{"compound": "Ga3Zn3Pt4", "space_group": "P2/m", "method": "DFT (LDA)", "DOS within ~0.2 eV of E_F [states/eV per atom]": 0.373}
{"compound": "La2Ti2O7", "space_group": "Cmc21", "system": "-2.25% biaxial strain in the (001) plane", "method": "rev-vdW-DF2", "average electron effective mass [mₑ]": 1.84}
{"compound": "Al3InO6", "space_group": "R-3", "method": "DFT (PBEsol)", "bulk modulus B_0 [GPa]": 182}
{"compound": "Zn3HgS4", "space_group": "P3m1", "method": "DFT (PBE)", "wavenumber of the lowest-lying optical phonon at the Brillouin zone centre (negative if imaginary) [cm⁻¹]": 30.28}
{"compound": "Sr2ZrHfO6", "space_group": "P4mm", "method": "DFT (PBEsol)", "mean atomic volume [Å^3/atom]": 14.0}
{"compound": "cubic titanium monoboride", "system": "on the lattice of TiC", "method": "MACE-MPA-0 (machine-learned potential)", "bulk modulus B_0 [GPa]": 346}
{"compound": "SrBiS2F", "system": "sheet", "method": "LAK", "average electron effective mass [mₑ]": 0.14}
{"compound": "beta-silicon nitride", "system": "-2% biaxial strain in the (0001) plane", "method": "GFN1-xTB (tight binding)", "hole effective mass (harmonic mean over directions) [mₑ]": 1.618, "energy difference ΔE with respect to the unstrained lattice [meV atom⁻¹]": 11.79, "mean biaxial stress (tension positive) [GPa]": -8.465}
{"compound": "rhombohedral potassium niobium oxide", "space_group": "R3m", "system": "-1% biaxial strain in the (0001) plane", "method": "DFT (PBE)", "remark": "doubtful", "shortest O–neighbor distance in the first coordination shell [angstrom]": 1.881, "maximum distance from O to its first-shell neighbors [angstrom]": 1.881}
{"compound": "high quartz (silicon dioxide)", "system": "+3% biaxial strain in the (0001) plane", "method": "DFT (PBE)", "wavenumber of the lowest-lying optical phonon at the Brillouin zone centre (negative if imaginary) [cm⁻¹]": 54.56}
{"compound": "SnZrHf2O8", "space_group": "Cmmm", "system": "at 3 GPa", "method": "DFT (PBE)", "hole effective mass (harmonic mean over directions) [mₑ]": 1.890}
{"compound": "indium monotelluride", "space_group": "P6_3/mmc", "observed": "InTe (I4/mcm): density = 6.29 g/cm³ (298 K)", "method": "PBE+D3(BJ)", "unit cell dimension a [angstrom]": 4.314, "c [angstrom]": 17.58, "ρ [g/cm^3]": 5.681, "average distance from each atom to its closest neighbor [angstrom]": 2.825, "min. NN distance for In [angstrom]": 2.789}
{"compound": "ScKO2", "space_group": "R-3m", "system": "+1.5% uniaxial strain along [1-100]", "method": "PET-MAD-S 1.6 (machine-learned potential)", "remark": "without LO-TO splitting", "top zone-centre optical mode [cm⁻¹]": 512}
{"compound": "orthorhombic PVO4", "space_group": "Cmcm", "system": "-1.2% uniaxial strain along [100]", "method": "DFT (PBE)", "remark": "not the ground state", "net magnetization [Bohr magnetons per atom]": 0.33}
{"compound": "HfTi4CN4", "space_group": "R3m", "method": "r2SCAN+SOC", "mean atomic volume [Å^3/atom]": 10.1}
{"compound": "ZrHfCN", "space_group": "Pm", "system": "+1% uniaxial strain along [010]", "method": "DFT (PBE)", "calculated band gap E_g [eV]": 0.00}
{"compound": "Lu9V10Ge10", "space_group": "Immm", "method": "DFT (PBE)", "unit cell dimension a [angstrom]": 5.623, "b [angstrom]": 13.47, "c [angstrom]": 13.98}
{"compound": "Sn2Ag3Ni3", "space_group": "Pmm2", "system": "+1% biaxial strain in the (010) plane, other dimensions held", "method": "SevenNet-0 (machine-learned potential)", "energy difference ΔE with respect to the unstrained lattice [meV atom⁻¹]": 2.064, "mean biaxial stress (tension positive) [GPa]": 1.962}
{"compound": "HfTi3AlN3", "space_group": "P-6m2", "system": "+2% uniaxial strain along [11-20], other dimensions held", "method": "PET-OMat-S (machine-learned potential)", "energy difference ΔE with respect to the unstrained lattice [meV atom⁻¹]": 5.033, "σ (uniaxial, tension positive) [GPa]": 6.564}
{"compound": "NbTaPdSe6", "system": "nanosheet", "method": "DFT (PBEsol)", "DOS within ~0.2 eV of E_F [states/eV per atom]": 0.179}
{"compound": "Mn3Ge", "space_group": "Pm-3m", "observed": "Mn3Ge (D0_22, I4/mmm): saturation moment per atom = 0.23 μB (298 K, composition Mn3.4Ge)", "method": "DFT (r2SCAN)", "net magnetization [Bohr magnetons per atom]": 1.79}
{"compound": "CuSmLaO4", "space_group": "I4mm", "method": "DFT (PBE)", "net magnetization [Bohr magnetons per atom]": 0.69}
{"compound": "PdNiGeSi", "space_group": "Pm", "system": "+1% biaxial strain in the (100) plane", "method": "DFT (PBEsol)", "maximum distance from Ni to its first-shell neighbors [angstrom]": 2.858, "perpendicular strain ε_⊥ along the (100) normal [%]": -0.900}
{"compound": "Cd6Mg2S3Se5", "space_group": "Cm", "method": "DFT (PBE)", "hole effective mass (harmonic mean over directions) [mₑ]": 0.344}
{"compound": "o-hafnium dioxide", "space_group": "Pca2_1", "system": "+0.8% uniaxial strain along [100]", "observed": "unstrained HfO2 (P21/c): volume = 11.53 Å³/atom (diffraction)", "method": "PET-OMat-S (machine-learned potential)", "mean atomic volume [Å^3/atom]": 11.3}
{"compound": "ZnCdTe2", "space_group": "P-4m2", "system": "+1.6% uniaxial strain along [001]", "method": "PBEsol+D3(BJ)", "mean atomic volume [Å^3/atom]": 29.8}
{"compound": "CsO3Br", "space_group": "R3m", "method": "DFT (PBE)", "wavenumber of the lowest-lying optical phonon at the Brillouin zone centre (negative if imaginary) [cm⁻¹]": 56.11}
{"compound": "AlYIn2N4", "space_group": "Cm", "method": "DFT (PBE)", "E_f [eV atom⁻¹]": -0.55}
{"compound": "FeO", "space_group": "P42/mmc", "observed": "FeO (R-3m): volume = 10.05 Å³/atom (10 K, diffraction)", "method": "optB88-vdW", "remark": "not the ground state", "mean atomic volume [Å^3/atom]": 10.1}
{"compound": "15R-ZnS", "space_group": "R3m", "method": "DFT (PBEsol)", "total energy with respect to the P63mc structure [meV atom⁻¹]": 0.33}
{"compound": "Ir4SiGe3", "space_group": "Cm", "method": "MACE-MPA-0 (machine-learned potential)", "wavenumber of the lowest-lying optical phonon at the Brillouin zone centre (negative if imaginary) [cm⁻¹]": 45.49}
{"compound": "aluminium niobate", "space_group": "P-4m2", "method": "MACE-MPA-0 (machine-learned potential)", "single-crystal elastic constant C11 [GPa]": 332.0, "single-crystal elastic constant C12 [GPa]": 256.9, "single-crystal elastic constant C13 [GPa]": 78.17, "single-crystal elastic constant C33 [GPa]": 265.1, "single-crystal elastic constant C44 [GPa]": -423.8}